DFT results

[r2SCAN meta-GGA] cubic Ba2CaReO6 (Fm-3m): cell volume per atom = 15 Å³/atom [experiment: volume = 14.66 Å³/atom (diffraction)]
[r2SCAN meta-GGA] La2Pd2In3 (C2/m): cell volume per atom = 24 Å³/atom
[r2SCAN+U] orthorhombic K2Pu2Cl7 (Cmmm): cell volume per atom = 31 Å³/atom
[r2SCAN+rVV10] monoclinic K3LiU2S6 (C2/m): cell volume per atom = 25 Å³/atom
[r2SCAN+U+rVV10] triclinic TlBa2MnCl8 (P-1): cell volume per atom = 28 Å³/atom
[r2SCAN meta-GGA] monoclinic Ca2Ru3B5 (C2): cell volume per atom = 14 Å³/atom
[r2SCAN meta-GGA] CuNi2S4 (Cmmm): cell volume per atom = 16 Å³/atom
[r2SCAN+rVV10] cubic Fr2KGdAt6 (Fm-3m): cell volume per atom = 53 Å³/atom
[r2SCAN meta-GGA] orthorhombic CaP3O9 (C2221): cell volume per atom = 13 Å³/atom
[r2SCAN meta-GGA] orthorhombic Sc2RhCuIn4 (Amm2): cell volume per atom = 20 Å³/atom
[r2SCAN meta-GGA] La3RuIn3Ge2 (P-62m): cell volume per atom = 25 Å³/atom
[r2SCAN meta-GGA] monoclinic BaAgNpO5 (C2/c): cell volume per atom = 18 Å³/atom
[r2SCAN+U+rVV10] CsCeCo2Cl8 (R-3): cell volume per atom = 28 Å³/atom
[r2SCAN+rVV10] monoclinic CsInIBr (Pm): cell volume per atom = 43 Å³/atom
[r2SCAN+rVV10] tetragonal Rb2KZnBr5 (I4/mcm): cell volume per atom = 33 Å³/atom
[r2SCAN+U] monoclinic Ag3Cd2PuO6 (C2/m): cell volume per atom = 16 Å³/atom
[r2SCAN meta-GGA] K3Ac2PuO6 (C2/m): cell volume per atom = 19 Å³/atom
[r2SCAN meta-GGA] orthorhombic Ti5VIr4 (Pmma): cell volume per atom = 15 Å³/atom
[r2SCAN meta-GGA] tetragonal Rb2KMg2H7 (I4/mmm): cell volume per atom = 15 Å³/atom
[r2SCAN meta-GGA] cubic PtBe (Pm-3m): cell volume per atom = 11 Å³/atom
[r2SCAN+rVV10] monoclinic Al2Se2ICl (Cm): cell volume per atom = 30 Å³/atom
[r2SCAN+rVV10] tetragonal KPdPS4 (I4/mcm): cell volume per atom = 26 Å³/atom
[r2SCAN+rVV10] triclinic C13H13NO3 (P-1): cell volume per atom = 9 Å³/atom
[r2SCAN meta-GGA] triclinic Fr2Bi2O5 (P1): cell volume per atom = 24 Å³/atom
[r2SCAN meta-GGA] monoclinic Li3U2ZrS6 (C2/m): cell volume per atom = 20 Å³/atom
[r2SCAN+rVV10] Ca3PBr3 (P21/m): cell volume per atom = 29 Å³/atom
[r2SCAN meta-GGA] trigonal ScInTeO6 (P-31c): cell volume per atom = 12 Å³/atom
[r2SCAN meta-GGA] monoclinic RbAg2F4 (C2/c): cell volume per atom = 17 Å³/atom
[r2SCAN meta-GGA] orthorhombic Mg2Cu2Ga (Immm): cell volume per atom = 16 Å³/atom
[r2SCAN meta-GGA] orthorhombic ErIrSi (Pnma): cell volume per atom = 17 Å³/atom [experiment: volume = 17.39 Å³/atom (diffraction)]
[r2SCAN+rVV10] monoclinic C18H16Ge (C2/c): cell volume per atom = 10 Å³/atom
[r2SCAN meta-GGA] rhombohedral Ag3SF (R3): cell volume per atom = 19 Å³/atom